According to HSE06, NaNi2In2 in C2/m has a Debye temperature from elastic constants of 224.1 K.
At the GFN1-xTB (tight binding) level, ordered Sn0.5Si2.5N4 in Pm shows a polycrystalline longitudinal sound velocity of 8.023 km/s, a polycrystalline transverse sound velocity of 4.393 km/s and a Debye temperature from elastic constants of 644.9 K.
At the HSE06 level, W3Si2 in P4/mbm (+2% biaxial strain parallel to (001)) shows a DOS near EF (about ±0.2 eV) of 0.376 states/eV per atom, a strain energy of 12.19 meV atom⁻¹ and an average in-plane stress (tensile positive) of 6.621 GPa.
At the r2SCAN level, Nb5Si3 (pentaniobium trisilicide) in I4/mcm (under uniaxial strain of +1.5% in the [100] direction) shows a lattice parameter c of 11.83 Å, a theoretical density of 7.015 g cm⁻³, a mean nearest-neighbour distance of 2.570 Å, a distance from silicon to the closest atom in its first coordination shell of 2.410 Å, a maximum first-shell Si–neighbour separation r_max of 2.958 Å and a mean lateral strain ε_lat of -0.332 %. In experiments on unstrained Nb5Si3 (α, I4/mcm), the density is 7.2 g/cm³. In experiments on unstrained Nb5Si3 (β (T1), I4/mcm), a = 10.08, c = 5.077 Å.
According to SCAN, YFe3 in R-3m has a DOS near EF (about ±0.4 eV) of 0.929 states/eV per atom, a spin polarization near the Fermi level of -64.08 % and a largest atomic spin magnetic moment of 2.585 μ_B. As measured, YFe3 (R-3m) has an ordered moment of 1.77 μB (polycrystal, for Fe, 2 K, mean over Fe sites).
According to PBEsol+SOC, FeCoSi in P63/mmc has a magnetic moment of 0.71 μB/atom.
At the PBEsol level, CrPt in P4/mmm (under uniaxial strain of -3% in the [001] direction) shows a cell length a of 2.681 Å, a lattice parameter c of 3.704 Å, a theoretical density of 15.42 g cm⁻³, a mean nearest-neighbour distance of 2.650 Å, a distance from platinum to the closest atom in its first coordination shell of 2.650 Å and a maximum first-shell Pt–neighbour separation r_max of 2.681 Å.
According to HISS, Sn3Ga in Pm-3m has an atomic volume of 25.2 Å³/atom.